DFT results

Crystal	Space group	Case	measured	Method	Result
Mo	-	-0.5% uniaxial deformation along [110]	Mo (Im-3m): product of resistivity and mean free path 7.7 10⁻¹⁶ Ω m² (film, 295 K, by Fuchs' model, Fuchs-Sondheimer fit of resistivity against thickness); unstrained Mo (Im-3m): plasma energy 7.2 eV (295 K, Drude fit)	PBEsol	density of states within about 0.2 eV of the Fermi level 0.616 states/eV per atom; mean Fermi velocity 8.043 10⁵ m/s; Drude plasma energy (mean over directions) 8.841 eV; resistivity times mean free path, ρλ (mean over directions) 5.876 10⁻¹⁶ Ω m²; energy relative to the unstrained cell 0.418 meV/atom; uniaxial stress, positive in tension -1.652 GPa
HgAg$_2$SiSe$_4$	I$\bar{4}$2m	-	-	PBEsol+U	volume 25.2 Å³/atom